First-principles data

crystal & space group & case & method & remark & result & experiment \\
\hline
KFeO2 & Cc & (010) surface & r²SCAN & - & IP 3.83 eV & - \\
lithium mercury arsenide (LiHgAs) & Pnma, no. 62 & - & r2SCAN+rVV10 & - & bulk modulus 40 GPa & - \\
Fe8Rh3Pd & P4/nmm & - & r²SCAN & the magnetic order is undecided & maximum magnetic moment on an individual atom 3.17 Bohr magnetons; magnetisation μ0M 2.04 T; unsigned degree of spin polarisation at EF 53 %; energetic preference for ferromagnetism over the lowest-lying alternative ordering -1 meV per magnetic atom & - \\
indium titanium nitride (InTiN2) & R3m, no. 160 & - & r²SCAN & - & V/N 13.6 Å³/atom & - \\
CuO (cupric oxide) & C2/c, no. 15 & - & r2SCAN+U & - & V/N 9.9 Å³/atom & CuO (Cc): volume = 10.16 Å³/atom (diffraction) \\
scandium aluminum phosphide (ScAlP2) & P3m1, no. 156 & - & r2SCAN+rVV10 & - & formation energy with respect to competing phases 28 meV per atom & - \\
V3O5 (trivanadium pentoxide) & Cmcm, no. 63 & - & r2SCAN+U fit to orders, Monte Carlo & - & TC (energy-mapping method) 169 K & - \\
iron cobalt aluminum germanide (Fe2Co4AlGe) & R-3m, no. 166 & - & r²SCAN & - & ρ 8.11 g/cm3; formation energy with respect to competing phases -20 meV per atom; cohesive energy Ec 4.78 eV atom⁻¹; total DOS at the Fermi energy 0.16 per eV per atom & - \\
Co2NbSn intermetallic & I4/mmm, no. 139 & (112) facet & PBEsol & - & electron work function 4.46 eV & - \\
CrRuP & Pnma & - & r²SCAN & - & E_form -0.63 eV atom⁻¹ & - \\
manganese vanadium oxide (MnV4O5) & R-3m, no. 166 & - & r2SCAN+U & - & ρ 5.51 g/cm3; formation energy with respect to competing phases 34 meV per atom & - \\
Bi2SiS5 & P21, no. 4 & - & r2SCAN+rVV10 & - & ρ 4.87 g/cm3; formation energy with respect to competing phases 78 meV per atom; cohesive energy Ec 3.65 eV atom⁻¹ & - \\
BiSbSe3 & P21/m, no. 11 & (201) facet & r2SCAN+rVV10 & - & surface formation energy 0.31 J m-2 & - \\
HfTi2 intermetallic & P6/mmm, no. 191 & (0001) facet & r²SCAN & - & surface formation energy 2.17 J m-2 & - \\
LiIn4As3 & R-3m & - & r2SCAN+rVV10 & - & E_form -0.28 eV atom⁻¹ & - \\
indium molybdenum oxide (In2MoO3) & P1, no. 1 & - & r²SCAN & - & E_form -1.54 eV atom⁻¹ & - \\